LuSc(BO3)2 (P-31c, no. 163) was studied in DFT (PBE), where its magnetization M equals 0.00 μB per atom.
Cs4FeO2I2 (Immm, no. 71) was studied in r2SCAN+rVV10, where its mean atomic volume equals 40.0 Å^3/atom.
Within DFT (PBE), YNiAl4Si2 (R-3m, no. 166) is found to have a heat of formation of -0.45 eV atom⁻¹.
Within r2SCAN meta-GGA, CoPdO4 (P2/m) is found to have a mean atomic volume of 9.4 Å^3/atom.
SrMn2O4 (P2_1/m, no. 11) was studied in r2SCAN+U+rVV10, where its heat of formation equals -2.40 eV atom⁻¹.
LuScRuCu (P4/nmm, no. 129) was studied in r2SCAN meta-GGA, where its mean atomic volume equals 17.8 Å^3/atom.
Within r2SCAN with independent particles and HSE06's gap, at long wavelengths, MgZnSi2P4 (Pc, no. 7) (gap: HSE06, wavelength: 589, thickness: 500) is found to have a static refractive index in the independent-particle approximation of 2.88 and a zero-frequency birefringence at the independent-particle level of 0.038.
LiMoO2 (P-1) (no spin) was studied in r2SCAN+U, where its heat of formation equals -1.93 eV atom⁻¹.
Within DFT (PBE), lithium zinc antimonide (LiZnSb) (P6_3mc, no. 186) is found to have a theoretical VBM–CBM gap of 0.45 eV.
calcium plumbate (Ca2PbO4) (Pbam, no. 55) was studied in r2SCAN meta-GGA, where its heat of formation equals -2.36 eV atom⁻¹.
Ca2C (Fm-3m, no. 225) was studied in HSE06 hybrid DFT, where its theoretical VBM–CBM gap equals 0.82 eV.
Rh3Te3BrCl2 (C2/m) was studied in r2SCAN+rVV10, where its volumetric mass density equals 6.48 g cm⁻³, its signed distance to the hull of all other phases (positive above) equals 2 meV per atom and its cohesive energy equals 3.88 eV atom⁻¹.
Ag2In2GeS6 (Cc) was studied in r2SCAN+rVV10, where its mean atomic volume equals 23.0 Å^3/atom.
BeBN (Cmcm) was studied in r2SCAN meta-GGA, where its magnetization M equals 0.00 μB per atom.
Within r2SCAN meta-GGA, La2Au7Sb3 (R32, no. 155) (NSP calculation) is found to have a volumetric mass density of 11.99 g cm⁻³, a cohesive energy of 3.83 eV atom⁻¹ and a total density of states (TDOS) at E_F of 0.263 per eV per atom.
Within r2SCAN meta-GGA, ZnTlP (P2_13, no. 198) is found to have a volumetric mass density of 7.18 g cm⁻³, a signed distance to the hull of all other phases (positive above) of 66 meV per atom and a cohesive energy of 2.45 eV atom⁻¹.
Within HSE06 hybrid DFT, CsBiMgF6 (F-43m, no. 216) is found to have a theoretical VBM–CBM gap of 6.80 eV.
lithium arsenide (Li3As) (Fm-3m, no. 225) was studied in r2SCANh, where its mean atomic volume equals 14.2 Å^3/atom. In the lab, Li3As (P63/mmc) shows a volume of 16.27 Å³/atom (diffraction).
Within r2SCAN meta-GGA, thallium vanadium sulfide (Tl3VS4) (I-43m, no. 217) is found to have a volumetric mass density of 6.02 g cm⁻³, a signed distance to the hull of all other phases (positive above) of -90 meV per atom and a cohesive energy of 3.58 eV atom⁻¹. In the lab, Tl3VS4 (I-43m) shows a density of 6.24 g/cm³ (cubic).
Within PET-OMat, harmonic, on a structure that the potential relaxed and DFT didn't, RbFe2Te3 (Cmcm, no. 63) is found to have a wavenumber of the lowest-lying q = 0 optical phonon computed with an ML potential (negative for an unstable mode) of 25 cm⁻¹, a highest zone-centre mode wavenumber from an ML force field neglecting LO/TO splitting of 262 cm⁻¹, a lowest phonon frequency at cell-doubling wavevectors from a machine-learning potential (negative if imaginary) of 14 cm⁻¹, an imaginary soft-mode frequency from an ML potential (most negative value, 0 if none) of 0 cm⁻¹, a phonon ω_max (MLIP) of 263 cm⁻¹ and an average phonon frequency from a machine-learning interatomic potential of 111 cm⁻¹.
Within a learned potential, harmonic, on a structure that the potential relaxed and DFT didn't, InAlSnCl6 (Pna21) is found to have a wavenumber of the lowest-lying q = 0 optical phonon computed with an ML potential (negative for an unstable mode) of 17 cm⁻¹, a highest zone-centre mode wavenumber from an ML force field neglecting LO/TO splitting of 505 cm⁻¹, a lowest phonon frequency at cell-doubling wavevectors from a machine-learning potential (negative if imaginary) of 14 cm⁻¹, an imaginary soft-mode frequency from an ML potential (most negative value, 0 if none) of 0 cm⁻¹, a phonon ω_max (MLIP) of 510 cm⁻¹ and an average phonon frequency from a machine-learning interatomic potential of 157 cm⁻¹.
CsCuZrSe3 (Cmcm) was studied in r2SCAN meta-GGA, where its shear modulus equals 24 GPa and its elastic modulus (E) equals 59 GPa.
YFe3Rh2 (P6/mmm) was studied in DFT (PBE), where its maximum local moment m_max equals 2.57 Bohr magnetons, its magnetization equals 0.00 T, its magnitude of the spin polarization at the Fermi level equals 0.0 % and its energy gain of the FM state over the most stable alternative spin configuration equals -53 meV per magnetic atom.
Within r2SCAN+rVV10, hydrogen bromide phase III is found to have a volumetric mass density of 3.13 g cm⁻³, a signed distance to the hull of all other phases (positive above) of -179 meV per atom and a cohesive energy of 2.17 eV atom⁻¹. When HBr (cubic, Fm-3m) is measured, the density is 2.78 g/cm³ (100 K).